Simulation summary

PET-OMat-S (machine-learned potential) gives Pd2Au2Al (space group I4/mmm) a volume of 16.0 Å³/atom.
HSE gives Ba2SrSb2 (space group P-3m1, No. 164) a formation energy of -1.17 eV/atom.
r²SCAN gives KLiZnTe2 (space group I-4m2, No. 119) a volume of 28.5 Å³/atom.
optB88-vdW gives Zr3TiC2Pb2 (space group P3m1, No. 156) a calculated band gap of 0.00 eV.
HSE12s predicts that TaW5 (space group C2/m, No. 12) has a volume of 16.1 Å³/atom.
PET-OMat-S (machine-learned potential) predicts that RbCrSe2O8 (space group P-3, No. 147) has a bulk modulus of 24 GPa.
GGA-PBEsol gives MnFePt2Ni4 (space group Pmm2, No. 25) a magnetic moment of 1.21 μB/atom.
HSE gives Ba2Sc2O5 (space group P4/mmm, No. 123) a calculated smallest direct gap of 2.985 eV.
mBJ gives cubic potassium tantalum oxide a calculated band gap of 3.51 eV. Experiment gives it a band gap of 3.4 eV.
HSE predicts that MnFePd2 (space group I4/mmm, No. 139) (remark: not the ground state; without LO-TO splitting) has a highest zone-center phonon of 222 cm-1.
MACE-MPA-0 (machine-learned potential) gives Cd2GeSe4 (space group I-42m) a volume of 30.0 Å³/atom.
HISS gives LiCuAg3Zn4 (space group Imm2) a calculated band gap of 0.00 eV.
LDA gives ZrNi2Cu3 (space group P6/mmm) a volume of 12.4 Å³/atom.
r²SCAN-L gives MoTlBr6 (space group Fm-3m, No. 225) a magnetic moment of 0.12 μB/atom.
r²SCAN+rVV10 predicts that TiIrCoPt (space group F-43m, No. 216) (remark: doubtful: it includes the strain energy of another functional's geometry) has a formation energy of -0.32 eV/atom.
r²SCAN+rVV10 predicts that LaMn2 (space group Fd-3m, No. 227) (on the lattice of LaAl2) has a magnetic moment of 2.20 μB/atom.
GGA-PBEsol gives Th3P4-type hafnium(IV) nitride (+1.2% uniaxial strain along [111]) a volume of 10.6 Å³/atom. Experiment gives unstrained Hf3N4 (I-43d) a volume of 10.75 Å³/atom (diffraction).
r²SCAN gives SnSiO3 (space group P2/c, No. 13) (remark: without LO-TO splitting) a highest zone-center phonon of 1149 cm-1.
r²SCAN predicts that ordered FeSi0.5Ge0.5 (space group P21, No. 4) has a density of states within about 0.2 eV of the Fermi level of 0.616 states/eV per atom, a spin polarisation near the Fermi level of -49.32 % and a largest spin moment on one atom of 1.541 μB.
MN12-SX predicts that Al2TeS4 (space group C2/m) has a calculated smallest direct gap of 2.783 eV.
N12 predicts that Y5AgSe8 (space group I-4, No. 82) has a volume of 22.4 Å³/atom.
SevenNet-l3i5+D3(BJ) (machine-learned potential) predicts that Cd2HgZnS4 (space group Pm, No. 6) (-1.5% biaxial strain in the (001) plane) has an energy relative to the unstrained cell of 2.505 meV/atom and a mean in-plane stress, positive in tension of -1.123 GPa.
r²SCAN predicts that a nanosheet of CrSbS4 (remark: not the ground state) has a density of states within about 0.4 eV of the Fermi level of 0.348 states/eV per atom, a spin polarisation near the Fermi level of 55.36 % and a largest spin moment on one atom of 2.860 μB.
r²SCAN+rVV10 gives Ge2Sn2Se3Te (space group Amm2, No. 38) a volume of 25.9 Å³/atom.